Computed values

Within rigid-ion Morse (force field), Gd₂O₃ [P4̄m2] (remark: without LO-TO splitting) is found to have a highest zone-center phonon of 600 cm-1. As measured, Gd2O3 (Ia-3) has a highest zone-centre phonon of 569 cm⁻¹ (powder, Raman).

A sheet of Hf₂SnS₆ was studied in LDA, where its ionization potential equals 6.6 eV.

Within r2SCAN, face-centered cubic Pd is found to have a volume of 15 Å³/atom. In experiments on it, the volume is 14.71 Å³/atom (diffraction).

L12 Au3Ni [Pm-3m] (at 8 GPa) was studied in PBE (remark: doubtful), where its density of states within about 0.2 eV of the Fermi level equals 0.590 states/eV per atom.